Simulation summary

Task: estimate the r2SCAN result for CoNi₂Pt (P4/mmm).
Answer: magnetization M 1.0 μB per atom

Q: What does r2SCAN give for the (120) surface of ZnAl3As3S (Pmn21)?
A: The E_surf is 0.7 J m-2.

Task: estimate the HSE06 result for Si₈BC₈P (P3m1) (remark: or more).
Answer: HSE06 hole effective mass along the heaviest direction 50 m_0

Task: estimate the HSE06, on the structure from r2SCAN, of the electrons alone, at long wavelengths result for La₂Ti₄O₁₁ (P6₃).
Answer: birefringence Δn calculated with HSE06 0.114 and n_HSE06 2.374

Task: estimate the PBEsol result for MnCo₂Al₄ (R3̄m).
Answer: largest phonon-limited transport spin polarisation along any direction 0.00 %, magnitude of the average transport spin polarization (electron–phonon scattering only) 0.00 % and electrical resistivity due to phonon scattering at 300 K along the least resistive direction 10.93 μΩ-cm

As measured, TiO2 (P42/mnm) has a band gap of 3.0 eV (rutile).
Q: What does DD-r2SCANH give for rutile (titania)?
A: The calculated bandgap is 3.5 eV.

Q: What does r2SCAN give for In₂Ga₂AsP₃ (C2)?
A: The cell volume per atom is 23 Å³ per atom.

Q: What does r2SCAN+rVV10, for the best-conducting or the mean polarisation give for LiMg8Cu8Sn4Ge4 (F-43m)?
A: The energy ħω_pl of the lowest plasma resonance (highest-conductivity or mean polarisation) is 2.02 eV.

Q: What does HSE06 give for Li₂BiSbSe₄ (P2/m)?
A: The calculated min. direct gap is 1.25 eV.

Q: What does PBEsol give for Li₃CaMg₂C₃P₃ (P3̄m1)?
A: The bulk modulus K is 68 GPa.

Task: estimate the r2SCAN result for LiSiAsTe (Pca2₁).
Answer: magnetization M 0.0 μB per atom

Measurements on Ga2Te5 (I4/m) find a smallest direct gap of 1.36 eV (film, optical absorption corrected for scattering).
Q: What does HSE06 give for digallium pentatelluride (Ga₂Te₅) (P2₁/c)?
A: The calculated min. direct gap is 1.55 eV.

Q: What does HSE06 give for CuAsTeSe (Pnma)?
A: The calculated min. direct gap is 0.98 eV.

Task: estimate the r2SCAN+U result for Cu₂HgO₄ (I4₁/a) (no spin).
Answer: calculated min. direct gap 0.50 eV

Q: What does Boltzmann equation in r2SCAN give for Na₃VOS₃ (Cmc2₁) (temperature: 300)?
A: The directionally averaged lattice contribution to the thermal conductivity at 300 K (DFT, r2SCAN) is 1.4 W m-1 K-1, the minimum over directions of the lattice thermal conductivity κl at 300 K from r2SCAN Boltzmann transport is 1.23 W m-1 K-1, the lattice thermal conductivity anisotropy ratio κ_max/κ_min at 300 K (BTE, r2SCAN) is 1.31, the ⟨Γ/ω⟩ (phonon BTE, r2SCAN, 300 K) is 5.62 % and the coherence fraction κC/(κP + κC) at 300 K from r2SCAN BTE calculations is 18.69 %.

Task: estimate the r2SCAN+rVV10 result for the (1 1 4) TlAgTe₂ surface (I4̄2d).
Answer: E_surf 0.4 J m-2

Q: What does r2SCAN give for In4Ge(PF6)4BrF (P1)?
A: The cell volume per atom is 17 Å³ per atom.

Task: estimate the anisotropic Eliashberg theory in r2SCAN result for Sc8ZrN6 (R-3).
Answer: r2SCAN superconducting critical temperature from the anisotropic Eliashberg equations 0.0 K

Task: estimate the r2SCAN+rVV10, for the best-conducting or the mean polarisation result for NdHf₃S₆ (Cmcm).
Answer: energy ħω_pl of the lowest plasma resonance (highest-conductivity or mean polarisation) 1.81 eV

Task: estimate the r2SCAN+rVV10 result for Te₂Se₄ (P1̄).
Answer: G-modulus 11 GPa and tensile modulus 26 GPa

Q: What does r2SCAN give for ZrNb₇ (Im3̄m)?
A: The E_f is 0.1 eV atom⁻¹.

Q: What does r2SCAN give for YB₂C₄ (Cmmm)?
A: The cell volume per atom is 10 Å³ per atom.

When Ta (Im-3m) is measured, the work function is 4.8 eV (single crystal, (110) face, linear temperature fit extrapolated to 0 K, thermionic emission).
Task: estimate the r2SCAN result for the (1 1 0) beta-tantalum metal surface (P4₂/mnm).
Answer: work function 4.2 eV

Task: estimate the r2SCAN result for Ca2Nd2TeSe3 (I4/mmm).
Answer: width of the transparency window above the lowest plasmon 0.00 eV, width of the photon-energy range with indefinite permittivity 0.00 eV, chroma in the L*a*b* color space 22, CIE 1976 lightness (L*) 32, CIELAB a* 16 and b* (yellowness/blueness) -16